Computed values

Task: estimate the DFT-r2SCAN result for NiSnO3 (R-3) (-0.75% uniaxial strain along [11-20]).
Answer: largest spin moment on one atom 1.691 μB, energy relative to the unstrained cell 0.441 meV/atom and uniaxial stress, positive in tension -1.690 GPa

Q: What does TASK give for hexagonal Gd2O3 (No. 164) (biaxially strained by -1.2% in the (10-10) plane)?
A: The largest spin moment on one atom is 6.743 μB.

Q: What does DFT-r2SCAN give for Co1 Cu2 Se2 Si1 Te2 (No. 5) (remark: not the ground state)?
A: The largest spin moment on one atom is 2.324 μB.

Task: estimate the DFT-HSE06 result for ilmenite NiTiO3 (No. 148) (ε_[0001] = -1%, uniaxial) (remark: not the ground state).
Answer: largest spin moment on one atom 1.738 μB, energy relative to the unstrained cell 0.750 meV/atom and uniaxial stress, positive in tension -2.388 GPa
As measured, unstrained NiTiO3 (R-3) has an ordered moment of 2.25 μB (powder, for Ni, neutron diffraction).

Q: What does DFT-HSE06 give for C2 N2 Ni1 S1 Se1 (No. 8) (+3% [010] uniaxial strain, lateral dimensions fixed)?
A: The largest spin moment on one atom is 1.561 μB.

Q: What does DFT-PBEsol give for Al2 F6 Mo1 Na1 (No. 225)?
A: The largest spin moment on one atom is 1.856 μB.

Task: estimate the LDA+U+SOC result for CsLiMnTe2 (I-4m2) (+1.6% biaxial strain in the (001) plane) (remark: not the ground state).
Answer: largest spin moment on one atom 4.529 μB and largest orbital moment on one atom, in size 0.018 μB

Q: What does r2SCAN50 give for Gd1 O2 Sc1 (No. 166) (under 8 GPa pressure)?
A: The largest spin moment on one atom is 6.853 μB.

Task: estimate the DFT-r2SCAN result for Fe1 Nb1 O6 Pb2 (No. 225) (remark: not the ground state; doubtful: two programs disagree under PBEsol).
Answer: largest spin moment on one atom 4.077 μB
In experiments on PbFe0.5Nb0.5O3 (alloy, rhombohedral perovskite, R3), the ordered moment is 2.55 μB (polycrystal, for Fe, 4.2 K, neutron diffraction).

Task: estimate the DFT-r2SCAN result for Ca1 Cr4 Mn1 Se8 (No. 216) (ε_[111] = +1%, uniaxial).
Answer: largest spin moment on one atom 4.444 μB, energy relative to the unstrained cell 0.490 meV/atom and uniaxial stress, positive in tension 0.683 GPa

Task: estimate the DFT-r2SCAN result for AcCuTeO6 (P312) (+2.4% shear strain between [11-20] and [0001]).
Answer: largest spin moment on one atom 1.030 μB, energy relative to the unstrained cell 1.498 meV/atom and shear stress 1.454 GPa

Task: estimate the HSE06+D3(BJ) result for Cr1 Si1 Te3 (No. 148).
Answer: largest spin moment on one atom 3.360 μB
Measurements on Cr1 Si1 Te3 (R-3) find an ordered moment of 2.8 μB (rhombohedral van der Waals layered, single crystal, for Cr, 2 K, isothermal magnetization).

Task: estimate the HSE12s result for Ba1 Ir1 O6 Si1 (No. 149).
Answer: largest spin moment on one atom 1.422 μB

Task: estimate the DFT-HSE06 result for F6 Ni1 Pt1 (No. 148) (biaxially strained by -1.5% in the (10-10) plane).
Answer: largest spin moment on one atom 1.800 μB, energy relative to the unstrained cell 1.618 meV/atom and mean in-plane stress, positive in tension -1.380 GPa

Q: What does DFT-HSE06 give for Ag1 Cu1 F6 (No. 149) (shear strain of +3.6% between the [11-20] and [1-100] directions)?
A: The largest spin moment on one atom is 1.250 μB, the energy relative to the unstrained cell is 1.520 meV/atom and the shear stress is 1.181 GPa.

Task: estimate the optB86b-vdW result for In2 Ni1 S4 (No. 12).
Answer: largest spin moment on one atom 1.154 μB

Task: estimate the r2SCAN+rVV10 result for Co1 Ga2 Se4 (No. 121) (+1.5% equibiaxial strain in (001), other strain components zero).
Answer: largest spin moment on one atom 2.388 μB, energy relative to the unstrained cell 3.692 meV/atom and mean in-plane stress, positive in tension 1.634 GPa

Task: estimate the r2SCAN+D3(BJ)-ATM result for Sc3VO4Cl4 (Fmm2).
Answer: largest spin moment on one atom 1.634 μB

Q: What does DFT-r2SCAN give for EuAgTeF (P4/nmm) (on the lattice of EuAgSeF)?
A: The largest spin moment on one atom is 6.790 μB.

Q: What does rVV10 give for C2 Mn1 N2 S2 (No. 2)?
A: The largest spin moment on one atom is 3.931 μB.
In the lab, C2 Mn1 N2 S2 (C2/m) shows an ordered moment of 4.02 μB (for Mn, at 1.5 K, by neutron diffraction, on a powder).

Q: What does r2SCAN+SOC give for FrFeF6 (R-3m)?
A: The largest spin moment on one atom is 2.480 μB and the largest orbital moment on one atom, in size is 0.003 μB.

Task: estimate the DFT-PBEsol result for cubic MnZrF6.
Answer: largest spin moment on one atom 4.362 μB

Q: What does r2SCAN+rVV10 give for Fe1 Ge1 K2 Te4 (No. 121) (+1% [001] uniaxial strain, lateral dimensions fixed)?
A: The largest spin moment on one atom is 3.511 μB, the energy relative to the unstrained cell is 0.628 meV/atom and the uniaxial stress, positive in tension is 0.635 GPa.

Q: What does WC give for Al1 Fe1 O6 Sr2 (No. 225) (remark: not the ground state)?
A: The largest spin moment on one atom is 2.053 μB.

Task: estimate the r2SCAN+D3(BJ) result for Ga1 O8 V3 (No. 8) (ε_[010] = -1.2%, uniaxial).
Answer: largest spin moment on one atom 0.759 μB, energy relative to the unstrained cell 1.220 meV/atom and uniaxial stress, positive in tension -2.952 GPa

Task: estimate the DFT-HSE06 result for Ba2 Er1 O6 Ta1 (No. 225).
Answer: largest spin moment on one atom 2.959 μB

Q: What does DFT-r2SCAN give for As2 Cu1 Mn2 O8 (No. 2) (at the lattice parameters of CuZn2As2O8)?
A: The largest spin moment on one atom is 4.270 μB.

Task: estimate the DFT-r2SCAN result for Cu1 Gd1 O2 (No. 194) (biaxially strained by -1% in the (0001) plane).
Answer: largest spin moment on one atom 6.912 μB, energy relative to the unstrained cell 1.893 meV/atom and mean in-plane stress, positive in tension -1.920 GPa

Q: What does DFT-PBEsol give for F6 Li2 Mo1 Na1 (No. 148) (ε_[0001] = +1.5%, uniaxial)?
A: The largest spin moment on one atom is 1.920 μB, the energy relative to the unstrained cell is 0.639 meV/atom and the uniaxial stress, positive in tension is 1.156 GPa.

Task: estimate the rev-vdW-DF2 result for Ba2 Bi1 O6 Os1 (No. 148) (ε_[1-100] = -0.75%, uniaxial) (remark: not the ground state).
Answer: largest spin moment on one atom 1.990 μB

Task: estimate the r2SCAN+SOC result for Ir3 Ni1 (No. 221).
Answer: largest spin moment on one atom 0.826 μB and largest orbital moment on one atom, in size 0.079 μB

Q: What does PBEsol+SOC give for Cs1 Er1 S2 (No. 166)?
A: The largest spin moment on one atom is 2.607 μB and the largest orbital moment on one atom, in size is 4.022 μB.